formula & functional & shear modulus (isotropic average) [GPa] & isotropic Young's modulus [GPa] & Poisson coefficient ν in the isotropic approximation & elastic constant C11 [GPa] & elastic constant C12 [GPa] & elastic constant C13 [GPa] & experiment \\
\hline
cubic dimagnesium germanide & revPBE & 41.0 & 95.5 & 0.165 & 104 & 19.2 & 19.2 & shear modulus 46.9 GPa (single crystal, isotropic average of measured single-crystal elastic constants), C11 117.9 GPa, C12 23 GPa (sound velocities) \\
B1 rubidium chloride & BEEF-vdW & 7.65 & 19.4 & 0.270 & 32.6 & 4.8 & 4.8 & shear modulus 7.4 GPa (polycrystal, 298 K), Young's modulus 21 GPa (cubic, polycrystal, 293 K), Poisson's ratio 0.297 (rock salt, 295 K, Hill average from single-crystal stiffnesses, ultrasonic pulse), C11 36.53 GPa (300 K), C12 6.2 GPa (rock salt, single crystal) \\